Calculated properties

Compound & Space group & Functional & Formation energy [eV per atom] & experiment \\
\hline
orthorhombic MnSnN₂ & Pna2₁, No. 33 & r2SCAN+rVV10 & -0.2 & - \\
cubic MgHf₆N₈ & Fm-3m, No. 225 & r2SCAN & -1.8 & - \\
rhombohedral Li₃Mo₂N₄ & R-3m, No. 166 & r2SCAN & -0.8 & - \\
hexagonal CsAu₄ & P-6m2, No. 187 & r2SCAN+rVV10 & -0.1 & - \\
Ac4Bi2O3 & P42/nnm & r2SCAN+rVV10 & -2.6 & - \\
monoclinic Cu(CO)(HF)(BF₄) & P2₁/m, No. 11 & r2SCAN+U+rVV10 & -2.0 & - \\
α-GaO(OH) & Pnma & PBE0 & -1.6 & formation enthalpy = -705.1 kJ/mol (powder, from solubility measurements and heat-capacity entropy) \\
hexagonal Sc₃TeSe & P6₃mc, No. 186 & r2SCAN & -1.2 & - \\